We ran SevenNet-l3i5 (machine-learned potential) on KLuFeCl$_{6}$ in P312, no. 149 and found that its volume is 29 Å³/atom.
When C10H6O6 in C2/c (at 0.5 GPa) is calculated with rVV10, the volume is 10 Å³/atom. In experiments on C10H6O6 (C2/c) at ambient pressure, the volume is 10.47 Å³/atom (296 K, diffraction).
When LaFe$_{4}$Al$_{8}$ in I4/mmm, no. 139 (biaxial ε$_{∥}$ = -2.25%, (001) plane) is calculated with r2SCAN+rVV10 (remark: doubtful), the volume is 15 Å³/atom.
When AgAlSTe in I2$_{1}$2$_{1}$2$_{1}$, no. 24 is calculated with PET-OMat-S (machine-learned potential), the volume is 26 Å³/atom.